## tetragonal Ni3AlGe2 (nickel aluminum germanide) (No. 123), at 2.5 GPa
r2SCAN results
density of states within about 0.2 eV of the Fermi energy: 0.355 states/eV per atom

## MnCr3Te4 (P-42m)
LDA results
density of states within about 0.2 eV of the Fermi energy: 1.056 states/eV per atom
near-EF spin polarization: 12.60 %
VRH shear modulus G: 5.06 GPa
Hill-averaged Young's modulus: 14.29 GPa
elastic constant C11: 42.28 GPa
elastic constant C12: 27.98 GPa

## tetragonal In4BiS3 (indium bismuth sulfide) (No. 139), at 3 GPa
PBEsol results
density of states within about 0.2 eV of the Fermi energy: 0.353 states/eV per atom

## tetragonal Ca-In compound Ca2In (No. 139)
HSE06 results
remark: doubtful
density of states within about 0.2 eV of the Fermi energy: 0.534 states/eV per atom

## monoclinic BaBiO3 (No. 12), +3% uniaxial strain along [001]
LDA results
density of states within about 0.2 eV of the Fermi energy: 0.089 states/eV per atom
total energy per atom referenced to zero strain: 7.134 meV atom⁻¹
uniaxial tensile stress (negative in compression): 4.806 GPa

## CdV2S6 (C2/m)
rev-vdW-DF2 results
remark: doubtful
density of states within about 0.2 eV of the Fermi energy: 0.432 states/eV per atom

## orthorhombic Fe-Co-Ni compound Fe5Co2Ni (No. 35)
LDA results
density of states within about 0.2 eV of the Fermi energy: 1.240 states/eV per atom
near-EF spin polarization: -30.32 %
largest single-site spin moment (m_max): 2.364 μB

## monoclinic Ba-Zn-Sn compound Ba3Zn2Sn4 (No. 12), +2% biaxial strain in the (001) plane
PBEsol results
density of states within about 0.2 eV of the Fermi energy: 0.291 states/eV per atom
total energy per atom referenced to zero strain: 6.853 meV atom⁻¹
mean biaxial stress (tension positive): 1.684 GPa

## trigonal Ga1 Li1 S1 Te1 (No. 156)
r²SCAN+D3(BJ) results
density of states within about 0.2 eV of the Fermi energy: 0.295 states/eV per atom

## orthorhombic ordered Mg0.625Zn0.375 (No. 65)
r2SCAN results
density of states within about 0.2 eV of the Fermi energy: 0.304 states/eV per atom

## V2Mn3Al (P4/mmm)
r2SCAN results
remark: doubtful
density of states within about 0.2 eV of the Fermi energy: 0.440 states/eV per atom
near-EF spin polarization: 24.34 %
largest single-site spin moment (m_max): 3.202 μB

## tetragonal Ta-V compound Ta4V5 (No. 139)
r²SCAN-L results
remark: doubtful: the cells may be in different spin or electronic states, so their differences needn't come from the stated change
density of states within about 0.2 eV of the Fermi energy: 1.612 states/eV per atom

## orthorhombic La1 Pd1 Pt1 Sc1 Zn4 (No. 38)
SOGGA results
density of states within about 0.2 eV of the Fermi energy: 0.597 states/eV per atom

## rhombohedral La3Se4 (lanthanum selenide) (No. 166)
SOGGA results
density of states within about 0.2 eV of the Fermi energy: 0.336 states/eV per atom

## hexagonal Ce-Ni-Hg compound CeNiHg (No. 189)
PBEsol results
density of states within about 0.2 eV of the Fermi energy: 1.677 states/eV per atom

## orthorhombic V2WRu3Si3 (vanadium tungsten ruthenium silicide) (No. 38)
PBEsol results
remark: doubtful: the average over energy may be far from the value at the Fermi level itself, and can even change the other way
density of states within about 0.2 eV of the Fermi energy: 0.950 states/eV per atom

## rhombohedral Al2 C2 N3 V3 (No. 160)
r2SCAN results
density of states within about 0.2 eV of the Fermi energy: 0.376 states/eV per atom

## hexagonal FeGe (No. 191)
r2SCAN results
density of states within about 0.2 eV of the Fermi energy: 0.527 states/eV per atom
near-EF spin polarization: 0.86 %
largest single-site spin moment (m_max): 2.367 μB
experiment: ordered moment = 1.6 μB (single crystal, for Fe, 4.2 K, single-crystal neutron diffraction)

## VTa8 (I4/mmm), on the lattice of VMo8
PBEsol results
density of states within about 0.2 eV of the Fermi energy: 1.168 states/eV per atom
VRH shear modulus G: 96.94 GPa
Hill-averaged Young's modulus: 264.7 GPa
elastic constant C11: 452.9 GPa
elastic constant C12: 268.2 GPa
elastic constant C13: 262.9 GPa

## tetragonal ordered In0.5Al0.5Ag3 (No. 123)
r2SCAN results
density of states within about 0.2 eV of the Fermi energy: 0.241 states/eV per atom

## monoclinic Zr-Ti-V-Cu compound Zr3Ti2VCu2 (No. 5)
HSE06 results
density of states within about 0.2 eV of the Fermi energy: 0.428 states/eV per atom
near-EF spin polarization: 0.29 %
largest single-site spin moment (m_max): 2.334 μB

## MgMnFe2N (P4/mmm)
LDA results
density of states within about 0.2 eV of the Fermi energy: 0.866 states/eV per atom
near-EF spin polarization: -20.56 %
largest single-site spin moment (m_max): 1.288 μB

## CoPtSi4 (P4/mmm)
WC results
density of states within about 0.2 eV of the Fermi energy: 0.208 states/eV per atom

## cubic Ni7Si (nickel silicide) (No. 225), -2.4% uniaxial strain along [111]
SOGGA results
density of states within about 0.2 eV of the Fermi energy: 1.288 states/eV per atom
near-EF spin polarization: -58.01 %
largest single-site spin moment (m_max): 0.501 μB
total energy per atom referenced to zero strain: 7.032 meV atom⁻¹
uniaxial tensile stress (negative in compression): -9.179 GPa

## tetragonal W-Pd compound W3Pd2 (No. 139), +2% biaxial strain in the (110) plane
HSE06 results
density of states within about 0.2 eV of the Fermi energy: 0.599 states/eV per atom
mean biaxial stress (tension positive): 2.421 GPa

## trigonal Sc2Ti3N4 (scandium titanium nitride) (No. 164), +2% biaxial strain in the (0001) plane, other dimensions held
optPBE-vdW results
density of states within about 0.2 eV of the Fermi energy: 0.497 states/eV per atom
total energy per atom referenced to zero strain: 13.10 meV atom⁻¹
mean biaxial stress (tension positive): 9.174 GPa

## tetragonal Nb-Co-Ti compound NbCo4Ti5 (No. 123)
PBEsol results
density of states within about 0.2 eV of the Fermi energy: 1.104 states/eV per atom
near-EF spin polarization: 3.97 %
largest single-site spin moment (m_max): 0.248 μB

## trigonal V-Mo compound V5Mo (No. 164)
PBEsol results
density of states within about 0.2 eV of the Fermi energy: 1.439 states/eV per atom
VRH shear modulus G: 47.94 GPa
Hill-averaged Young's modulus: 133.7 GPa
elastic constant C11: 269.5 GPa
elastic constant C12: 172.9 GPa
elastic constant C13: 191.9 GPa

## Pt6InAl (P4/mmm)
PBEsol results
density of states within about 0.2 eV of the Fermi energy: 0.714 states/eV per atom
VRH shear modulus G: 82.70 GPa
Hill-averaged Young's modulus: 222.5 GPa
elastic constant C11: 315.1 GPa
elastic constant C12: 209.6 GPa
elastic constant C13: 196.7 GPa

## rhombohedral PdPt2Sb2 (palladium platinum antimonide) (No. 166), -2% uniaxial strain along [11-20]
WC results
density of states within about 0.2 eV of the Fermi energy: 0.376 states/eV per atom

## tetragonal Ba-Mg-La-Fe compound BaMg2LaFe (No. 123)
PBEsol results
density of states within about 0.2 eV of the Fermi energy: 0.926 states/eV per atom

## TaNTe (P4/nmm)
r²SCAN+D3(BJ) results
density of states within about 0.2 eV of the Fermi energy: 0.440 states/eV per atom